Simulation summary

1. YAlO3 (R32), N incorporated on the O sublattice (next to 2 Al and 2 Y), 2.38% N: PBEsol M_tot per cell 1 μB, maximum atom-resolved spin moment 0.522 μB
2. (11-20) CdZn2SeTe2 surface (P3m1), 8.5 Å film: HSE06 ionization energy 5.9 eV
3. α-SnO, nanosheet, 3 layers: PBE+D3(BJ) calculated electronic band gap 0.4 eV [observed: SnO (P4/nmm): optical gap 4.2 eV (nanostructure, 1 layer, electron energy-loss onset)]
4. TiNbMoSi6 (P2), neutral Mo vacancy defect, 36-atom cell, from the pure elements: LAK (remark: doubtful: it includes the strain energy of another functional's geometry) energy of formation 3.9 eV
5. SrPbTi2O6 (I4mm), Ag incorporated on the Pb sublattice, 1 in 4: PBE lattice parameter a 5.425 angstrom, unit-cell edge length c 9.067 angstrom, ⟨d⟩ from the doped site to its 8 NNs 2.650 angstrom, per-atom volume change ΔV/V0 3.759 %
6. (001) ZrS2 surface (P2_1/c), 9.3 Å film: PET-MAD-S 1.6+D3(BJ) (machine-learned potential) surface energy 1.1 J m⁻²
7. TaWSe4 (P-6m2), P substituting for Se (next to 3 Ta), 1 in 16: rev-vdW-DF2 substitution energy E_sub 1.3 eV
8. TaMoN2, (10-10) film, about 8 Å thick, with C for the outermost N: PBE DOS within ~0.2 eV of EF 0.437 states/eV per atom
9. BN (P-6m2), nanosheet, 4 layers: rev-vdW-DF2 (remark: doubtful) electron affinity 1.7 eV [observed: BN (cubic, F-43m): electron affinity -0.3 eV]
10. Pt2TeS3 (P-3m1): r²SCAN+D3(BJ)-ATM+SOC (remark: doubtful: it includes the strain energy of another functional's geometry) energy relative to the composition-weighted average of PtS2 and PtTe2 in their P-3m1 forms 31.01 meV/atom
11. (001) rocksalt KCl surface (Fm-3m), 18.7 Å film: PBE+D3 electron affinity 1.1 eV [observed: KCl (Fm-3m): electron affinity 0.6 eV (published photoelectric threshold minus luminescence-excitation gap)]
12. ordered ZrIn1.5Al1.5 (P-4m2), neutral antisite In on the Al sublattice (next to 4 Al, 4 In and 4 Zr), 32-atom cell, from the pure elements: PBE energy of formation 0.3 eV
13. ordered Hf0.75Ti0.25C (R-3m): PBE DOS within ~0.4 eV of EF 0.158 states/eV per atom
14. Sc2Ge2S5 (P-3m1): rev-vdW-DF2 formation energy -1.3 eV/atom
15. MnNi2Cl6 (C2/m), sheet, 2 layers: vdW-DF-cx ionization energy 6.2 eV
16. (11-20) Nb3VN4 surface (P-6m2), 5.8 Å film: r2SCAN (remark: doubtful: it includes the strain energy of another functional's geometry) surface energy 2.7 J m⁻²